Ti2FeSeS2 (C2, #5)
functional: PET-OMat-S (machine-learned potential)
Voigt–Reuss–Hill shear modulus: 47.29 GPa
E_VRH: 121.8 GPa

ordered AlP0.4As0.6 (R3m, #160)
functional: GFN1-xTB (tight binding)
Voigt–Reuss–Hill shear modulus: 31.98 GPa
E_VRH: 82.98 GPa
second-order elastic constant C11: 119.1 GPa
second-order elastic constant C12: 47.50 GPa
second-order elastic constant C13: 38.57 GPa
second-order elastic constant C33: 126.7 GPa

Ru5Pt (P-6m2)
functional: PET-OMAD-S (machine-learned potential)
Voigt–Reuss–Hill shear modulus: 156.2 GPa
E_VRH: 401.0 GPa
second-order elastic constant C11: 546.5 GPa
second-order elastic constant C12: 186.7 GPa
second-order elastic constant C13: 187.5 GPa
second-order elastic constant C33: 560.1 GPa

YScInN3 (P-3m1, #164), ordering with P-3m1 symmetry, 33% of pairs unlike
functional: PET-OMat-S (machine-learned potential)
Voigt–Reuss–Hill shear modulus: 93.11 GPa
E_VRH: 234.6 GPa
maximum zone-centre vibrational frequency of the computational cell: 575.5 1/cm
ΔE vs. P3m1 order: -0.153 meV atom⁻¹

Cu2MgSiS4 (P-3m1, #164)
functional: MACE-MPA-0 (machine-learned potential)
Voigt–Reuss–Hill shear modulus: 11.49 GPa
E_VRH: 31.81 GPa
second-order elastic constant C11: 51.66 GPa
second-order elastic constant C12: 19.69 GPa
second-order elastic constant C13: 34.75 GPa
second-order elastic constant C33: 218.9 GPa

ordered Ta0.5Nb0.5Pt3 (P4/mmm, #123)
functional: PET-OMat-S (machine-learned potential)
Voigt–Reuss–Hill shear modulus: 73.14 GPa
E_VRH: 200.5 GPa
second-order elastic constant C11: 336.5 GPa
second-order elastic constant C12: 220.4 GPa
second-order elastic constant C13: 219.7 GPa
second-order elastic constant C33: 333.8 GPa

TiFe (Pm-3m)
functional: EAM (force field)
Voigt–Reuss–Hill shear modulus: 55.60 GPa
E_VRH: 147.4 GPa
second-order elastic constant C11: 175.2 GPa
second-order elastic constant C12: 124.0 GPa
second-order elastic constant C44: 92.83 GPa
measured: C11 310 GPa (B2 (CsCl type), ultrasonic resonance and velocity), C12 86 GPa (B2 (CsCl type), ultrasonic resonance and velocity), C44 74.9 GPa (B2 (CsCl type), ultrasonic resonance and velocity)

ordered In0.6Al0.4As0.8P0.2 (R3m, #160)
functional: MACE-MPA-0 (machine-learned potential)
Voigt–Reuss–Hill shear modulus: 25.28 GPa
E_VRH: 66.83 GPa
second-order elastic constant C11: 106.1 GPa
second-order elastic constant C12: 46.11 GPa
second-order elastic constant C13: 35.86 GPa
second-order elastic constant C33: 115.4 GPa

ordered Mg0.2Zn0.8O (Cm, #8)
functional: rigid-ion Morse (force field)
Voigt–Reuss–Hill shear modulus: 36.29 GPa
E_VRH: 100.5 GPa

Ba3ZrTi2O9 (P-3m1)
functional: r2SCAN
Voigt–Reuss–Hill shear modulus: 110.9 GPa
E_VRH: 274.3 GPa
second-order elastic constant C11: 324.5 GPa
second-order elastic constant C12: 101.0 GPa
second-order elastic constant C13: 96.84 GPa

Sc3Y2N5 (I4/mmm, #139)
functional: PET-OMat-S+D3(BJ) (machine-learned potential)
Voigt–Reuss–Hill shear modulus: 140.1 GPa
E_VRH: 333.7 GPa
second-order elastic constant C11: 365.3 GPa
second-order elastic constant C12: 87.25 GPa
second-order elastic constant C13: 84.78 GPa
second-order elastic constant C33: 374.2 GPa

Ni3Ag2Cu (P3m1)
functional: EAM (force field)
Voigt–Reuss–Hill shear modulus: 32.64 GPa
E_VRH: 89.61 GPa
second-order elastic constant C11: 159.1 GPa
second-order elastic constant C12: 102.5 GPa
second-order elastic constant C13: 83.14 GPa
second-order elastic constant C33: 200.0 GPa